First-principles data

[DFT (LDA)] scandium indium nitride (Sc₂InN₃) (space group C2/m) (remark: doubtful: it includes the strain energy of another functional's geometry): enthalpy of formation = -1.55 eV/atom
[PBE+U] RbCuVF5 (space group Imma): enthalpy of formation = -2.70 eV/atom
[MACE-MPA-0 (machine-learned potential)] InSc2AlN4 (space group P3m1): second-order elastic constant C44 = 61.55 GPa
[DFT-PBE] ordered Hf₀.₅Zr₀.₅TaO₄ (space group P4̄m2): density = 9.521 g/cm³, mean nearest-neighbour distance = 2.064 Å, a-axis lattice constant = 3.592 Å, lattice constant c = 10.27 Å, ⟨dNN⟩ (Ta site, 4-fold coordination) = 2.050 Å
[HSE06@PBE] hafnium zirconium sulfide (HfZr₂S₆), two-dimensional structure, +3% in-plane uniaxial strain perpendicular to the shortest lattice vector: calculated band gap = 2.13 eV
[DFT (LDA)] VReS3Se (space group P3m1), on the lattice of WReS3Se: calculated band gap = 0.00 eV
[DFT-r2SCAN] scandium iron oxide (Sc₂Fe₄O₉) (space group P2₁/c): magnetic moment per atom = 0.00 μB per atom
[DFT-PBEsol] ordered Zr₀.₅Ti₀.₅N (space group R3̄m), ε_biax = +0.8% in the (0001) plane: N(E) within ~0.2 eV of EF = 0.390 states/eV per atom, total energy per atom referenced to zero strain = 1.918 meV/atom, direction-averaged in-plane stress σip (positive for tension) = 3.700 GPa
[rev-vdW-DF2] Ge₂BiSbSe₅ (space group R3m): a-axis lattice constant = 4.014 Å, lattice constant c = 50.80 Å, density = 6.121 g/cm³, mean nearest-neighbour distance = 2.768 Å, shortest Sb–neighbor distance in the first coordination shell = 2.831 Å, longest Sb–neighbour distance in the first coordination sphere = 2.965 Å
[DFT (LDA)] Ba2InSbS5 (space group Cmc21): calculated direct band gap = 1.597 eV
[rigid-ion Morse (force field)] ordered Sn₀.₇₅Si₀.₂₅O₂ (space group R3̄), ε_biax = -1.5% in the (101̄0) plane: average volume per atom = 10.1 Å³ per atom
[SCAN] ordered NiPS₁.₅Se₁.₅ (space group R3) (remark: doubtful: it includes the strain energy of another functional's geometry): enthalpy of formation = -0.38 eV/atom
[DFT-HSE06] mercury zinc tin phosphide (HgZn₂Sn₃P₆) (space group P4̄m2), ε_biax = -1.5% in the (001) plane: calculated band gap = 0.83 eV
[SevenNet-0 (machine-learned potential)] ordered NaTa₀.₅Nb₀.₅O₃ (space group R3): enthalpy of formation = -2.57 eV/atom
[DFT (LDA)] ordered ScIn₀.₅Al₀.₅O₃ (space group P6̄m2), under 16 GPa: a-axis lattice constant = 3.293 Å, lattice constant c = 11.28 Å, density = 5.138 g/cm³, mean nearest-neighbour distance = 1.936 Å, ⟨dNN⟩ (In site, 5-fold coordination) = 1.978 Å
[HSE06@PBE] Sr3NP (space group Pm-3m): calculated direct band gap = 1.510 eV
[PBEsol+D3] intermetallic RbAu₄In₆ (space group P6̄m2): N(E) within ~0.4 eV of EF = 0.342 states/eV per atom
[PET-MAD-S 1.6 (machine-learned potential)] tantalum tungsten carbide (Ta₃WC₄) (space group R3̄m): Voigt–Reuss–Hill shear modulus = 146.9 GPa, E_Hill = 374.8 GPa, second-order elastic constant C11 = 464.5 GPa, second-order elastic constant C12 = 160.1 GPa, second-order elastic constant C13 = 211.4 GPa, second-order elastic constant C33 = 407.4 GPa
[PBEsol+D3] stannite Cu₂HgSiTe₄, ε_biax = -3.6% in the (001) plane (remark: doubtful: the gap is so narrow that the bands may be crossed or inverted): calculated direct band gap = 0.190 eV
[DFT-PBEsol] cesium indium sulfide (CsInS₃) (space group P2₁/c): enthalpy of formation = -0.75 eV/atom
[DFT-PBE] WTaS₃Se (space group P3m1) (remark: doubtful: it includes the strain energy of another functional's geometry): enthalpy of formation = -0.87 eV/atom
[DFT-PBE] ordered In₀.₇₅Ga₀.₂₅P₀.₂₅Sb₀.₇₅ (space group Pmm2), uniaxial strain ∥ [001]: +3.6%, transverse dimensions constant: total energy per atom referenced to zero strain = 7.841 meV/atom, applied uniaxial stress (σ > 0 for tension) = 2.175 GPa
[DFT-PBEsol] 21R-carborundum, [0001] axis strained uniaxially by +1.5%: a-axis lattice constant = 3.077 Å, lattice constant c = 53.69 Å, density = 3.177 g/cm³, mean nearest-neighbour distance = 1.890 Å, shortest C–neighbor distance in the first coordination shell = 1.889 Å, longest C–neighbour distance in the first coordination sphere = 1.915 Å [experiment: unstrained SiC (21R (ccchcch stacking), R3m): a = 3.073, c = 52.78 Å (hexagonal axes); unstrained SiC (moissanite, P63mc): density 3.22 g/cm³ (single crystal)]
[RPBE] yttrium lutetium oxide (YLuO₃) (space group P3m1), ε_biax = -3% in the (0001) plane: calculated direct band gap = 4.397 eV
[optB88-vdW] gallium monosulfide (space group P6₃mc), +3.38% [11̄00]/[112̄0] shear strain: calculated band gap = 1.42 eV [experiment: unstrained GaS (P63/mmc): band gap 2.55 eV (derivative of transmittance and reflectance spectra)]
[SevenNet-l3i5 (machine-learned potential)] Fe5Mo3 (space group Im-3m), +3.6% biaxial strain in the (111) plane: total energy per atom referenced to zero strain = 39.64 meV/atom, direction-averaged in-plane stress σip (positive for tension) = 13.02 GPa
[r2SCAN+D3(BJ)] high quartz (silicon(IV) oxide): ΔE (vs. P6322 phase) = -11.76 meV/atom
[DFT (LDA)] MgHF (space group F4̄3m): average volume per atom = 9.2 Å³ per atom
[DFT-r2SCAN] zirconium hafnium tantalum silicide (ZrHf₂TaSi₈) (space group C222), in the ZrTi₂TaSi₈ lattice: mean nearest-neighbour distance = 2.558 Å, ⟨dNN⟩ (Hf site, 14-fold coordination) = 2.877 Å
[DFT (LDA)] hcp hafnium metal, ε_biax = +0.75% in the (101̄0) plane: N(E) within ~0.2 eV of EF = 0.837 states/eV per atom, Fermi velocity averaged over the Fermi surface = 3.778 10⁵ m/s
[PBE0] ordered Zn₁.₅Cd₀.₅Sn₀.₅Si₀.₅O₄ (space group R3m): calculated band gap = 3.56 eV
[PET-OMat-S (machine-learned potential)] LaInN2 (space group P4/mmm), at 12 GPa: average volume per atom = 15.0 Å³ per atom